DFT results

Task: estimate the HSE06 result for SiTeS [P21/c].
Answer: V/N 34.0 Å³/atom

Task: estimate the r2SCAN result for cubic Ni7GeSi16 [#225].
Answer: D_calc 4.73 g cm⁻³, signed distance to the hull of all other phases (positive above) 133 meV/atom, cohesive energy 4.80 eV per atom and D(EF) 0.27 per eV per atom

Task: estimate the r²SCAN+rVV10 result for triclinic CaGe2O5.
Answer: G 71 GPa and elastic modulus (E) 183 GPa

Task: estimate the HSE06 result for monoclinic Tl2MoO4 (thallium molybdenum oxide) [#5].
Answer: calculated VBM–CBM gap 4.13 eV

Q: What does r2SCAN give for YFeCo3B [P6/mmm]?
A: The V/N is 12.6 Å³/atom.

Task: estimate the an estimate of Ce³⁺'s light (r²SCAN+U ΔSCF and a learned potential's force constants) result for tetragonal Ca3Al2O6 (calcium aluminum oxide) [#139] (site: Ca1).
Answer: predicted Stokes shift ΔS of the Ce³⁺ activator 0.25 eV and estimated bandwidth of each component of the Ce³⁺ emission doublet at room temperature 221 meV

Q: What does r2SCAN give for SrPtGe2 [Immm]?
A: The V/N is 21.1 Å³/atom.

Q: What does r²SCAN+U+rVV10 give for 2H-GaAgO2 (10-10)?
A: The specific surface energy is 1.08 J/m2.

Task: estimate the r²SCAN0 result for orthorhombic Ca3MgO4 (calcium magnesium oxide) [#65].
Answer: ΔEf -3.07 eV per atom

Task: estimate the a hydrogen-like model (on r²SCAN+rVV10's band mass) result for Se-site N (N_Se) in rhombohedral HgMgSeS [#160] (remark: a hydrogen-like estimate).
Answer: acceptor CTL w.r.t. VBM 0.06 eV and deepest defect transition level, from the nearer of the VBM and CBM 0.06 eV

Task: estimate the HSEsol result for monoclinic In31BiSe32S16 [#8].
Answer: calculated VBM–CBM gap 2.11 eV

Q: What does r²SCAN+rVV10 give for a neutral vacant Se site (Vac_Se) in rhombohedral BaHf4Se8 (barium hafnium selenide) [#166]?
A: The total magnetic moment change ΔM upon vacancy formation is 0.00 Bohr magnetons.

Q: What does r2SCAN give for a neutral vacant O site (Vac_O) in rhombohedral NiSnB2O6 [#148]?
A: The total magnetic moment change ΔM upon vacancy formation is 0.00 Bohr magnetons.

Task: estimate the HSE06 result for triclinic FeSi4P4 [#1].
Answer: calculated VBM–CBM gap 1.87 eV
Measurements on FeSi4P4 (P1) find a band gap of 1.18 eV (powder, diffuse reflectance).

Q: What does r2SCAN give for tetragonal Sr4OF6 [#137]?
A: The G is 30 GPa and the elastic modulus (E) is 79 GPa.

Q: What does r2SCAN give for the (001) surface of CrB-type ZrAl [Cmcm]?
A: The E_vac − EF is 3.83 eV.

Q: What does r²SCAN+rVV10 give for trigonal Mg-V-Ru compound MgV2Ru3 [#164]?
A: The V/N is 13.5 Å³/atom.

Task: estimate the the study of a defect in HSE06 (with r²SCAN's lattice and size correction) result for O-site Cl (Cl_O) in triclinic MoZnO4.
Answer: EC − ED (HSE06) 1.73 eV, defect acceptor ionization energy EA − EV calculated with HSE06 4.74 eV and HSE06-calculated depth ΔE of the deepest defect level from the closer of Ec and Ev 1.73 eV

Task: estimate the r²SCAN+rVV10 result for a neutral vacant Te site (Vac_Te) in rhombohedral Sc2SiTe [#166].
Answer: total magnetic moment change ΔM upon vacancy formation 0.00 Bohr magnetons

Q: What does r2SCAN give for Li at infinite dilution in tetragonal Ti8N5 (titanium nitride) [#115]?
A: The lithium heat of solution is 0.70 eV, the enthalpy of dissolution per Li atom at saturation is 0.70 eV and the Li impurity relaxation volume Ω_rel is -0.9 Å^3.

Q: What does r2SCAN give for Lu7Ru2S2 [Imm2]?
A: The G is 39 GPa and the elastic modulus (E) is 102 GPa.

Q: What does r²SCAN+rVV10, harmonic give for Ba2Ag2Te3 [R-3m]?
A: The r2SCAN frequency of the lowest optical mode at Γ (negative values denote imaginary frequencies) is 19 1/cm, the ω_max(Γ) (r2SCAN, no LO-TO splitting) is 138 1/cm, the ω_min at cell-doubling q-points (r2SCAN, negative if imaginary) is -14 1/cm, the r2SCAN imaginary soft-mode frequency (most negative value, 0 if none) is -14 1/cm and the maximum phonon wavenumber at the r2SCAN level is 146 1/cm.

Q: What does r2SCAN give for L21 ZrCo2Si?
A: The G is 83 GPa and the elastic modulus (E) is 218 GPa.

Q: What does r2SCAN give for rhombohedral ZrTiC2 (zirconium titanium carbide) [#166]?
A: The G is 175 GPa and the elastic modulus (E) is 423 GPa.